DFT results

Q: What does PET-MAD-S 1.6 (machine-learned potential) give for Pb2GeHgTe4 (Cmmm)?
A: The enthalpy of formation is -0.24 eV/atom.

Q: What does SevenNet-0 (machine-learned potential) give for Ti6C5N (C2/m)?
A: The volume per atom is 10.1 Å^3/atom.

Q: What does DFT (r2SCAN) give for FeB-type zirconium monogermanide?
A: The volume per atom is 18.8 Å^3/atom.

Task: estimate the mBJ result for triclinic H7 N3 O2 Si2 (P$\bar{1}$, no. 2) (remark: doubtful).
Answer: orientationally averaged effective hole mass (harmonic average) 5.347 m₀

Q: What does BEEF-vdW give for trigonal AgCo$_4$Ni$_3$ intermetallic (P3m1, no. 156) ((0001) in-plane biaxial strain of -2.25%, no out-of-plane cell relaxation)?
A: The magnetic moment per atom is 1.05 μB/atom.

Q: What does r²SCAN+SOC give for trigonal scandium bismuth selenide (ScBi$_4$Se$_7$) (P$\bar{3}$m1, no. 164) (remark: doubtful: it includes the strain energy of another functional's geometry)?
A: The enthalpy of formation is -0.59 eV/atom.

Task: estimate the PET-MAD-S 1.6 (machine-learned potential) result for tetragonal Be2 Hg3 S1 Se4 (I$\bar{4}$m2, no. 119).
Answer: volume per atom 23.3 Å^3/atom

Q: What does r²SCAN+D3(BJ) give for triclinic C$_5$H$_6$N$_2$O$_4$ (P$\bar{1}$, no. 2)?
A: The volume per atom is 9.2 Å^3/atom.
In the lab, C5H6N2O4 (P-1) shows a volume of 9.88 Å³/atom (293 K, diffraction).

Task: estimate the DFT (r2SCAN) result for cubic calcium scandium tantalum oxide (Ca$_2$ScTaO$_6$) (Fm$\bar{3}$m, no. 225).
Answer: volume per atom 12.9 Å^3/atom

Task: estimate the GFN1-xTB (tight binding) result for trigonal As1 In4 N1 P2 (P3m1, no. 156).
Answer: elastic stiffness constant C$_{44}$ 7.09 GPa, Hill-averaged Poisson ratio 0.386, H$_V$ (empirical estimate) 2.239 GPa, longitudinal wave velocity of the polycrystalline aggregate 3.932 km/s, polycrystalline shear wave velocity 1.693 km/s and Θ$_D$ (elastic) 196.2 K

Q: What does DFT (PBEsol) give for TiCo5Ge4 (P4/mmm)?
A: The magnetic moment per atom is 0.28 μB/atom.

Task: estimate the hybrid DFT (HSE06) result for SrPdSb2O6 (R3) (on the lattice of SrPdBi2O6).
Answer: calculated E$_g$^dir 1.732 eV

Task: estimate the DFT (PBEsol) result for monoclinic ferric niobate (P2/c, no. 13) ((001) plane strained biaxially by +1%).
Answer: highest spin moment of any atom 3.965 μB, E$_{strain}$ 1.750 meV per atom and average in-plane stress (σ$_{xx}$ + σ$_{yy}$)/2 (tensile > 0) 2.843 GPa

Q: What does DFT (PBEsol) give for Ba2RhZnSe6 (Fm-3m)?
A: The magnetic moment per atom is 0.18 μB/atom.

Task: estimate the MS-PBEl result for tetragonal Ba$_2$Fe$_2$O$_5$ (dibarium ferrite) (P4/mmm, no. 123) (collinear uudd ordering).
Answer: magnetic moment per atom 0.00 μB/atom

Q: What does DFT (r2SCAN) give for orthorhombic Mn$_2$FePb$_3$ intermetallic (Cmmm, no. 65) (remark: doubtful)?
A: The incompressibility is 55 GPa.

Q: What does DFT (LDA) give for tetragonal CoNi$_2$Sn intermetallic (P4/mmm, no. 123)?
A: The N(E) within ~0.2 eV of E$_F$ is 1.173 states/eV per atom, the mean carrier speed at the Fermi energy is 1.627 10⁵ m/s, the spin polarization near E$_F$ is -52.37 % and the highest spin moment of any atom is 0.675 μB.

Q: What does SOGGA give for monoclinic Ag1 Be1 Na1 Se4 Si1 (C2, no. 5) (remark: doubtful: it includes the strain energy of another functional's geometry)?
A: The enthalpy of formation is -0.49 eV/atom.

Q: What does DFT (LDA) give for orthorhombic KCNS (+1% uniaxial deformation along [100]) (remark: doubtful)?
A: The orientationally averaged effective hole mass (harmonic average) is 1.293 m₀.

Task: estimate the PET-OMat-S+D3(BJ) (machine-learned potential) result for orthorhombic zirconium platinum silicide (ZrPtSi) (Pnma, no. 62) (under uniaxial strain of +2% in the [001] direction, other dimensions fixed).
Answer: E$_{strain}$ 6.917 meV per atom and longitudinal stress in uniaxial tension (+) or compression (−) 6.736 GPa

Q: What does hybrid DFT (HSE06) give for monoclinic strontium copper fluoride (Sr$_2$CuF$_8$) (C2/m, no. 12)?
A: The magnetic moment per atom is 0.09 μB/atom.

Q: What does DFT (PBEsol) give for tetragonal TaIr$_8$ intermetallic (I4/mmm, no. 139)?
A: The N(E) within ~0.2 eV of E$_F$ is 0.863 states/eV per atom.

Q: What does hybrid DFT (HSE06) give for monoclinic Bi3 Cu3 Se1 Te5 (Cm, no. 8) (remark: doubtful)?
A: The orientationally averaged effective hole mass (harmonic average) is 0.531 m₀.

Q: What does MACE-MPA-0 (machine-learned potential) give for orthorhombic Nb$_2$CoTa$_5$ intermetallic (Imm2, no. 44)?
A: The incompressibility is 205 GPa.